{"formula": "antifluorite Na₂Se", "xc": "HSE06@PBE", "calculated smallest direct gap [eV]": 2.959}
{"formula": "zinc-blende InP", "sg": "F-43m", "case": "-1.5% uniaxial strain along [001]", "xc": "DFT-PBEsol", "volume [Å³ per atom]": 25.3, "experimental value": "unstrained InP (F-43m): volume 25.27 Å³/atom (diffraction)"}
{"formula": "trigonal CN₂NbTi₂", "sg": "#156", "xc": "DFT-PBEsol", "elastic constant C44 [GPa]": 221.3, "Drude plasma energy (mean over directions) [eV]": 6.353, "Drude plasma energy (in the basal plane) [eV]": 6.374, "Drude plasma energy (along c) [eV]": 6.312, "resistivity times mean free path, ρλ (mean over directions) [10⁻¹⁶ Ω m²]": 8.112, "resistivity times mean free path, ρλ (in the basal plane) [10⁻¹⁶ Ω m²]": 8.001}
{"formula": "trigonal BeS₂Zn", "sg": "#156", "case": "+3% [0001] uniaxial strain, lateral dimensions fixed", "xc": "DFT-PBEsol", "mean distance to the nearest neighbour [Å]": 2.185, "shortest distance from Be to its first shell of neighbours [Å]": 2.131, "longest distance from Be to its first shell of neighbours [Å]": 2.188}
{"formula": "rock-salt CSi", "sg": "#225", "xc": "TPSS", "remark": "doubtful: it includes the strain energy of another functional's geometry", "energy relative to the zinc blende structure [meV/atom]": 753.1}
{"formula": "tetragonal BInN₂", "sg": "#115", "xc": "DFT-PBEsol", "remark": "without LO-TO splitting", "highest zone-center phonon [cm⁻¹]": 881}
{"formula": "AlB2-type MgB2", "sg": "P6/mmm", "xc": "DFT-PBE", "density of states within about 0.2 eV of the Fermi level [states/eV per atom]": 0.235, "mean Fermi velocity [10⁵ m/s]": 8.326}
{"formula": "cubic RuTi", "sg": "#221", "case": "lattice fixed to that of ZrRu", "xc": "DFT-PBEsol", "density of states within about 0.2 eV of the Fermi level [states/eV per atom]": 0.285, "mean Fermi velocity [10⁵ m/s]": 5.211, "Drude plasma energy (mean over directions) [eV]": 3.829, "resistivity times mean free path, ρλ (mean over directions) [10⁻¹⁶ Ω m²]": 20.44}
{"formula": "cubic NSc₄Se₃", "sg": "#221", "xc": "DFT-PBE", "density of states within about 0.4 eV of the Fermi level [states/eV per atom]": 0.476}
{"formula": "trigonal C₂SiZr", "sg": "#156", "xc": "DFT-PBE", "formation energy [eV per atom]": -0.03}
{"formula": "NbIr", "sg": "P4/mmm", "xc": "DFT-r2SCAN", "formation energy [eV per atom]": -0.59}
{"formula": "antifluorite Li2Se", "sg": "Fm-3m", "xc": "DFT-PBEsol", "mean lattice thermal conductivity at 300 K [W/(m K)]": 11.10, "mean lattice thermal conductivity at 300 K with a single isotope of each element [W/(m K)]": 12.14}